1. HfSnS4, slab model of the (110) surface, about 8 Å thick ({100} on the underlying cubic axes), with O for the outermost S: HSE06@PBE computed direct band gap 1.675 eV
2. Mo2AlN3 (R32): PET-OMat-S (machine-learned potential) Voigt–Reuss–Hill shear modulus 110.7 GPa, Hill Young's modulus E_H 295.5 GPa, stiffness matrix element C11 405.0 GPa, stiffness matrix element C12 193.9 GPa, stiffness matrix element C13 245.5 GPa, stiffness matrix element C33 547.0 GPa
3. Ir2NiSi6 (100) (I4/mmm), 3.9 Å film: GGA-PBEsol work function φ 4.79 eV
4. SC16 gallium(III) arsenide (Pa-3), neutral Li_{i} defect, 32-atom cell, As-rich: rSCAN (remark: doubtful: it includes the strain energy of another functional's geometry) ΔE_f 0.80 eV
5. ordered HgSe0.4Te0.6 (R3m): PET-MAD-S 1.6 (machine-learned potential) Voigt–Reuss–Hill shear modulus 10.94 GPa, Hill Young's modulus E_H 30.11 GPa, stiffness matrix element C11 60.18 GPa, stiffness matrix element C12 31.63 GPa, stiffness matrix element C13 29.16 GPa, stiffness matrix element C33 65.13 GPa
6. columbite-type stannic oxide (001), 5.3 Å film: LAK E_vac − E_CBM 6.19 eV [measured: SnO2 (P42/mnm): electron affinity 4.8 eV]
7. B11 TiCu (001), 11.7 Å film: PET-OMat-S (machine-learned potential) surface energy 2.38 J m-2
8. O3-type sodium thiochromite, Ni_{Cr} defect, 1 in 7: r²SCAN total magnetization of the cell 19 μ_B, maximum atom-resolved spin moment 3.013 μ_B
9. TiNiSi4 (R-3m): GGA-PBEsol density of states N(E) averaged over approximately E_F ± 0.2 eV 0.344 states/eV per atom
10. molybdenum monocarbide (MoC) (P63/mmc), Sn_{Mo} defect, 1 in 18: GGA-PBEsol substitution energy E_sub 4.35 eV
11. YAgSi (P-62m): MACE-MPA-0 (machine-learned potential) average volume per atom 20.2 Å³/atom
12. PbBi (010) (P21/m), 9.0 Å film: PET-OMAD-S (machine-learned potential) (remark: doubtful) surface energy 0.35 J m-2
13. GaAlS3 (R3c), neutral Va_{S} defect, 40-atom cell: GGA-PBEsol avg. 1NN radial relaxation around the defect (+ outward, − inward) -0.117 Å, largest displacement magnitude among host-lattice atoms 0.952 Å
14. AgIn, slab model of the (100) surface, about 7 Å thick (on the ordered crystal's own axes), with Sn for the outermost In: LDA density of states N(E) averaged over approximately E_F ± 0.2 eV 0.580 states/eV per atom
15. CuCdSn2O6 (R3): GGA-PBEsol density of states N(E) averaged over approximately E_F ± 0.4 eV 0.267 states/eV per atom, DOS spin polarization near E_F -83.16 %, maximum atom-resolved spin moment 0.620 μ_B
16. 3C-carborundum: WC (remark: doubtful: it includes the strain energy of another functional's geometry) enthalpy of formation -0.28 eV/atom [measured: formation enthalpy -66.9 kJ/mol (3C, 300 K)]
17. Hg3ZnSe2Te2 (Cm), (010) surface, 10.9 Å film: MACE-MPA-0 (machine-learned potential) surface energy 0.09 J m-2
18. ordered LiZnP0.5As0.5 (11-20) (R3m), 8.3 Å film: PBE+U E_vac − E_CBM 2.88 eV
19. KCo2SbAs (I4mm): GGA-PBEsol (remark: without LO-TO splitting) maximum zone-center phonon frequency (no LO-TO splitting) 317 cm-1
20. CaY2Te2Se2 (P2/m), Bi substituting for Se, 1 in 8: MACE-MPA-0 (machine-learned potential) substitution energy E_sub 2.97 eV
21. HfWO4 (Pmmm): r²SCAN density of states N(E) averaged over approximately E_F ± 0.4 eV 0.472 states/eV per atom
22. ordered ZnS0.8Se0.2 (11-20) (R3m), 5.7 Å film: GGA-PBEsol computed energy gap 2.51 eV
23. CoAl6 (I4/mmm), (100) surface, 7.0 Å film: optB88-vdW density of states N(E) averaged over approximately E_F ± 0.2 eV 0.595 states/eV per atom
24. Sn2CdSeTe2 (010) (P21/m), 4.4 Å film: GGA-PBE computed energy gap 0.91 eV
25. RuIrCo3 (Cm), Cu_{Ru} defect, 14.3% Cu: GGA-PBEsol density of states N(E) averaged over approximately E_F ± 0.4 eV 1.444 states/eV per atom, DOS spin polarization near E_F -7.84 %, total magnetization of the cell 19.01 μ_B, maximum atom-resolved spin moment 1.296 μ_B
26. TiMoCu2 (010) (Pmn21), 9.6 Å film: vdW-DF work function φ 3.79 eV
27. SnPtSSe3 (P3m1), neutral Va_{Pt} defect, 24-atom cell, from the pure elements: PBE+D3(BJ) ΔE_f 3.22 eV
28. TaMo3S4Se4 (P3m1): MS2 (remark: doubtful: the average over energy may be far from the value at the Fermi level itself, and can even change the other way) density of states N(E) averaged over approximately E_F ± 0.4 eV 0.204 states/eV per atom
29. orthorhombic PtSi (Pnma): GGA-PBE (remark: doubtful: it includes the strain energy of another functional's geometry) enthalpy of formation -0.65 eV/atom [measured: formation enthalpy -120 kJ/mol (298.15 K)]
30. PdNiSi2 (010) (Pmn21), 5.4 Å film: LDA work function φ 5.16 eV
31. CoNi3 (I4/mmm), neutral Co_{Ni} defect (site 1 of 2), 32-atom cell: GGA-PBEsol density of states N(E) averaged over approximately E_F ± 0.4 eV 1.298 states/eV per atom, DOS spin polarization near E_F -66.64 %, total magnetization of the cell 29.47 μ_B, maximum atom-resolved spin moment 1.707 μ_B
32. ordered AlAs0.2Sb0.8 (11-20) (R3m), 4.3 Å film: GGA-PBEsol ionization energy 5.25 eV